DFT results

## AgTa₂Cl₁₂ in No. 2
r2SCAN+D3(BJ) results
formation energy: -1.39 eV/atom

## Sc₂Sr₂O₂S₃ in No. 12
MACE-MPA-0+D3(BJ) (machine-learned potential) results
formation energy: -2.69 eV/atom

## ordered Ge₀.₅Sn₂.₅C in No. 160
PBEsol results
formation energy: 0.51 eV/atom

## SnPbSSe in No. 11
r²SCAN results
formation energy: -0.54 eV/atom

## ordered In₀.₇₅Ga₀.₂₅P₀.₇₅Sb₀.₂₅ in No. 6
r²SCAN results
formation energy: -0.29 eV/atom

## Ag₆TeSe₆ in No. 166
SevenNet-0 (machine-learned potential) results
formation energy: -0.05 eV/atom

## InAg₂Ta in No. 10
PBEsol results
formation energy: 0.23 eV/atom

## CuAu-type InCuS₂
PBEsol results
formation energy: -0.52 eV/atom
expt.: InCuS2 (I-42d): formation enthalpy = -222 kJ/mol (give or take 0.034, from 902 to 1,110 K, by Knudsen-cell mass spectrometry)

## Hf₂ZrS₂Se₄ in No. 156
r2SCAN+D3(BJ) results
formation energy: -1.67 eV/atom

## Sn₂OF₂ in No. 12
r2SCAN+rVV10 results
formation energy: -2.04 eV/atom

## PdOsSb in No. 216
r2SCAN+SOC results
formation energy: 0.32 eV/atom

## Ta₂ZrN in No. 129
HSE06 results
formation energy: -0.92 eV/atom